DFT results

r2SCAN+U predicts that MgFeCrO4 (P4122) (at 600 K) has a lattice component of thermal conductivity (κl) of 12 W/(m·K), an isotope-pure lattice thermal conductivity (LTC) of 12 W/(m·K), a κL at 100 nm grain size of 6.6 W/(m·K), a phononic thermal diffusivity of 3.3 mm²/s, a volumetric specific heat at constant volume of 3.60 MJ/(m³ K) and a heat-capacity-weighted mean anharmonic linewidth relative to frequency (%) of 2.3.
r²SCAN predicts that CuPtTeO6 (C2/c) (at 600 K) has a lattice thermal conductivity κL in the a direction of 5.5 W/(m·K), a LTC along the b-axis of 6.2 W/(m·K) and a lattice thermal conductivity κl in the c direction of 2.5 W/(m·K).
r²SCAN predicts that CsCuO2 (Cmcm) (at 300 K) has a lattice thermal conductivity κL in the a direction of 1.1 W/(m·K), a LTC along the b-axis of 1.1 W/(m·K) and a lattice thermal conductivity κl in the c direction of 12 W/(m·K).
Experiment gives GaSb0.75As0.25 (alloy, F-43m) a thermal conductivity of 0.058 W/(cm K) (ceramic, 300 K, total, hot pressed). r2SCAN+rVV10 gives ordered GaSb0.75As0.25 (I-42m) (at 300 K) a lattice thermal conductivity κL in the a direction of 23 W/(m·K), a LTC along the b-axis of 23 W/(m·K) and a lattice thermal conductivity κl in the c direction of 20 W/(m·K).
r2SCAN+U predicts that ordered W0.5Mo0.5F3 (R-3) (at 600 K) has a lattice thermal conductivity κL in the a direction of 2.7 W/(m·K), a LTC along the b-axis of 2.7 W/(m·K) and a lattice thermal conductivity κl in the c direction of 4.2 W/(m·K).
Measurements on CaAgSb (Pnma) find a thermal conductivity of 0.59 W/(m K) (polycrystal, 98% dense, 300 K, less the electrons' part, laser flash with Dulong-Petit heat capacity). r²SCAN predicts that CaAgSb (Pnma) (at 300 K) has a lattice thermal conductivity κL in the a direction of 0.62 W/(m·K), a LTC along the b-axis of 0.58 W/(m·K) and a lattice thermal conductivity κl in the c direction of 0.61 W/(m·K).
r²SCAN predicts that CuSeO4 (copper selenate) (C2/c) (at 300 K) has a lattice thermal conductivity κL in the a direction of 8.2 W/(m·K), a LTC along the b-axis of 2.6 W/(m·K) and a lattice thermal conductivity κl in the c direction of 5.8 W/(m·K).
r²SCAN predicts that BaRhSbO6 (P312) (at 300 K) has a lattice component of thermal conductivity (κl) of 4.7 W/(m·K), an isotope-pure lattice thermal conductivity (LTC) of 4.7 W/(m·K), a κL at 100 nm grain size of 3.6 W/(m·K), a phononic thermal diffusivity of 2.3 mm²/s, a volumetric specific heat at constant volume of 2.06 MJ/(m³ K) and a heat-capacity-weighted mean anharmonic linewidth relative to frequency (%) of 1.7.
r2SCAN+U predicts that double perovskite Ca2FeOsO6 (at 300 K) has a lattice thermal conductivity κL in the a direction of 5.4 W/(m·K), a LTC along the b-axis of 5.1 W/(m·K) and a lattice thermal conductivity κl in the c direction of 5.8 W/(m·K).
As measured, InSe (R3m) has a thermal conductivity of 8.5 W/(m K) (in the basal plane, 295 K, beam-offset time-domain thermoreflectance). r2SCAN+rVV10 gives InSe (indium monoselenide) (C2/m) (at 300 K) a lattice component of thermal conductivity (κl) of 3.6 W/(m·K), an isotope-pure lattice thermal conductivity (LTC) of 3.6 W/(m·K), a κL at 100 nm grain size of 2.4 W/(m·K), a phononic thermal diffusivity of 2.7 mm²/s, a volumetric specific heat at constant volume of 1.34 MJ/(m³ K) and a heat-capacity-weighted mean anharmonic linewidth relative to frequency (%) of 2.5.
r²SCAN gives BaCu(TeO3)2 (C2/c) (at 300 K) a lattice thermal conductivity κL in the a direction of 1.4 W/(m·K), a LTC along the b-axis of 2.2 W/(m·K) and a lattice thermal conductivity κl in the c direction of 1.9 W/(m·K).
r2SCAN+U predicts that Ca6Ni5O15 (P21) (at 600 K) has a lattice component of thermal conductivity (κl) of 2.2 W/(m·K), an isotope-pure lattice thermal conductivity (LTC) of 2.2 W/(m·K), a κL at 100 nm grain size of 2.0 W/(m·K), a phononic thermal diffusivity of 0.65 mm²/s, a volumetric specific heat at constant volume of 3.38 MJ/(m³ K) and a heat-capacity-weighted mean anharmonic linewidth relative to frequency (%) of 5.0.